Calculated properties

| Formula | Symmetry | Case | Method | Remark | Result | experimental value |
|---|---|---|---|---|---|---|
| L12 Ni3Sn | Pm-3m, No. 221 | (001)-plane biaxial strain: +1% | MS2 | doubtful: the average over energy may be far from the value at the Fermi level itself, and can even change the other way | electronic DOS in a window of about ±0.2 eV centered on the Fermi energy 0.660 states/eV per atom | - |
| ScHfIrCo | F-43m, No. 216 | (110)-plane biaxial strain: -2% | r²SCAN | - | electronic DOS in a window of about ±0.2 eV centered on the Fermi energy 0.311 states/eV per atom; Fermi velocity averaged over the Fermi surface 5.005 10⁵ m/s; spin polarisation near the Fermi level 68.20 %; largest on-site spin moment 1.411 Bohr magnetons | - |
| Au2CuSn4 | R-3m | on the lattice of Au2AgSn4 | PBEsol | - | electronic DOS in a window of about ±0.2 eV centered on the Fermi energy 0.422 states/eV per atom | - |
| Ba2CaRuSe6 | I4/m, No. 87 | +2.4% (001) biaxial strain, out-of-plane dimension fixed | r²SCAN | - | electronic DOS in a window of about ±0.2 eV centered on the Fermi energy 0.519 states/eV per atom; spin polarisation near the Fermi level -47.05 %; largest on-site spin moment 0.863 Bohr magnetons; strain energy Es 13.71 meV atom⁻¹; average in-plane stress (σxx + σyy)/2 (tensile > 0) 2.248 GPa | - |
| HfCo2NiSi5 | P3m1, No. 156 | uniaxial strain ∥ [0001]: +1.6% | MS2 | - | electronic DOS in a window of about ±0.2 eV centered on the Fermi energy 0.366 states/eV per atom | - |
| MgLi4P2 | Cmmm | - | rev-vdW-DF2 | - | electronic DOS in a window of about ±0.2 eV centered on the Fermi energy 0.252 states/eV per atom | - |
| AlB2-type chromium diboride | - | +3% (0001) biaxial strain, out-of-plane dimension fixed | LDA | - | electronic DOS in a window of about ±0.2 eV centered on the Fermi energy 0.887 states/eV per atom; Fermi velocity averaged over the Fermi surface 2.694 10⁵ m/s; spin polarisation near the Fermi level 31.32 %; largest on-site spin moment 0.241 Bohr magnetons; E_MCA (positive: easy axis, negative: easy plane) 0.007 meV atom⁻¹; magnetocrystalline anisotropy energy density (positive for an easy axis) 0.139 MJ/m³ | unstrained CrB2 (hexagonal C32 (AlB2-type), P6/mmm): ordered moment 0.5 μB (single crystal, for Cr, neutron scattering) |
| Ta4N5 | I4/m, No. 87 | - | SCAN+rVV10 | - | electronic DOS in a window of about ±0.2 eV centered on the Fermi energy 0.165 states/eV per atom | - |
| AuSe2Br6 | P-1, No. 2 | P = 1 GPa | MS-B86bl | - | electronic DOS in a window of about ±0.2 eV centered on the Fermi energy 0.314 states/eV per atom | - |
| LaIr2 | Fd-3m, No. 227 | - | PBEsol | - | electronic DOS in a window of about ±0.2 eV centered on the Fermi energy 0.573 states/eV per atom; GH 73.23 GPa; E_VRH 195.2 GPa; second-order elastic constant C11 270.0 GPa; second-order elastic constant C12 157.2 GPa; second-order elastic constant C44 87.24 GPa | - |
| CuSnS3 | R-3, No. 148 | - | rev-vdW-DF2 | - | electronic DOS in a window of about ±0.2 eV centered on the Fermi energy 0.715 states/eV per atom | - |
| TiNbNi2Zn2 | P-3m1, No. 164 | (0001)-plane biaxial strain: +0.75% | HLE17 | - | electronic DOS in a window of about ±0.2 eV centered on the Fermi energy 0.668 states/eV per atom | - |
| LaV2B2 | I4/mmm, No. 139 | - | LDA | - | electronic DOS in a window of about ±0.2 eV centered on the Fermi energy 1.018 states/eV per atom | - |
| Au4Pt3 | Imm2, No. 44 | - | vdW-DF-cx | - | electronic DOS in a window of about ±0.2 eV centered on the Fermi energy 0.740 states/eV per atom | - |
| Sc2MoS | R-3m | - | r²SCAN | - | electronic DOS in a window of about ±0.2 eV centered on the Fermi energy 0.683 states/eV per atom; Fermi velocity averaged over the Fermi surface 2.770 10⁵ m/s; spin polarisation near the Fermi level -5.10 %; largest on-site spin moment 0.810 Bohr magnetons | - |
| PtNi2 | P-3m1, No. 164 | - | LDA (VWN) | - | electronic DOS in a window of about ±0.2 eV centered on the Fermi energy 1.636 states/eV per atom; Fermi velocity averaged over the Fermi surface 2.796 10⁵ m/s; spin polarisation near the Fermi level -72.83 %; largest on-site spin moment 0.709 Bohr magnetons | - |
| Au3BiTe4 | C2/m, No. 12 | - | LDA | - | electronic DOS in a window of about ±0.2 eV centered on the Fermi energy 0.335 states/eV per atom | - |
| UCuGe | P-6m2, No. 187 | - | PBEsol | - | electronic DOS in a window of about ±0.2 eV centered on the Fermi energy 2.543 states/eV per atom; Fermi velocity averaged over the Fermi surface 0.873 10⁵ m/s; spin polarisation near the Fermi level 70.60 %; largest on-site spin moment 2.121 Bohr magnetons | - |
| FeRhPt4 | Amm2 | - | mBEEF | - | electronic DOS in a window of about ±0.2 eV centered on the Fermi energy 1.018 states/eV per atom; spin polarisation near the Fermi level -0.83 %; largest on-site spin moment 3.499 Bohr magnetons | - |
| RuPt | P4/mmm | - | LDA (VWN) | - | electronic DOS in a window of about ±0.2 eV centered on the Fermi energy 1.383 states/eV per atom; Fermi velocity averaged over the Fermi surface 4.718 10⁵ m/s | - |
| MgCrRh2 | P4/mmm | - | HSE06 | - | electronic DOS in a window of about ±0.2 eV centered on the Fermi energy 0.431 states/eV per atom; spin polarisation near the Fermi level 50.81 %; GH 74.09 GPa; E_VRH 189.3 GPa; second-order elastic constant C11 215.7 GPa; second-order elastic constant C12 107.5 GPa | - |
| Cu3Ni3Sn2 | Pm, No. 6 | (010)-plane biaxial strain: +2.4% | PBEsol | - | electronic DOS in a window of about ±0.2 eV centered on the Fermi energy 0.511 states/eV per atom; strain energy Es 10.27 meV atom⁻¹; average in-plane stress (σxx + σyy)/2 (tensile > 0) 5.073 GPa | - |
| TeO2Br2 | P4/mmm, No. 123 | - | r²SCAN | - | electronic DOS in a window of about ±0.2 eV centered on the Fermi energy 0.536 states/eV per atom | - |
| RhNi2Cu2Al5 | P4mm, No. 99 | +1% (001) biaxial strain, out-of-plane dimension fixed | r²SCAN+SOC | - | electronic DOS in a window of about ±0.2 eV centered on the Fermi energy 0.348 states/eV per atom; strain energy Es 2.755 meV atom⁻¹; average in-plane stress (σxx + σyy)/2 (tensile > 0) 3.379 GPa | - |
| Mg4CuGa | I422, No. 97 | - | PBEsol | - | electronic DOS in a window of about ±0.2 eV centered on the Fermi energy 0.378 states/eV per atom | - |
| η2-AlCu | - | (001)-plane biaxial strain: +1.5% | r²SCAN | - | electronic DOS in a window of about ±0.2 eV centered on the Fermi energy 0.197 states/eV per atom; strain energy Es 4.279 meV atom⁻¹; average in-plane stress (σxx + σyy)/2 (tensile > 0) 3.501 GPa | - |
| ordered Mg0.8Zn0.2Te | R-3m, No. 166 | - | OFR2 | - | electronic DOS in a window of about ±0.2 eV centered on the Fermi energy 0.129 states/eV per atom | - |
| Ag5NiSn2 | R3m, No. 160 | fixed Cu5NiSn2 cell | PBEsol | - | electronic DOS in a window of about ±0.2 eV centered on the Fermi energy 0.260 states/eV per atom | - |
| MnCoGe | I4mm, No. 107 | - | r²SCAN | doubtful: it relaxed to a cell whose proportions differ from the given one's by over 8% | electronic DOS in a window of about ±0.2 eV centered on the Fermi energy 0.695 states/eV per atom; Fermi velocity averaged over the Fermi surface 3.334 10⁵ m/s; spin polarisation near the Fermi level -60.03 %; largest on-site spin moment 3.690 Bohr magnetons; orbital magnetic moment of the most magnetic element 0.019 Bohr magnetons | MnCoGe (hexagonal Ni2In-type, P63/mmc): ordered moment 2.4 μB (for Mn, NMR) |
| WRu4 | I4/m | on the lattice of WAl4 | WC | - | electronic DOS in a window of about ±0.2 eV centered on the Fermi energy 1.227 states/eV per atom | - |
| CoTa2Ge2 | C2/m | - | r²SCAN | - | electronic DOS in a window of about ±0.2 eV centered on the Fermi energy 0.567 states/eV per atom | - |
| SnIn2GeP4 | Fmm2, No. 42 | (001)-plane biaxial strain: +3% | mBEEF | - | electronic DOS in a window of about ±0.2 eV centered on the Fermi energy 0.092 states/eV per atom | - |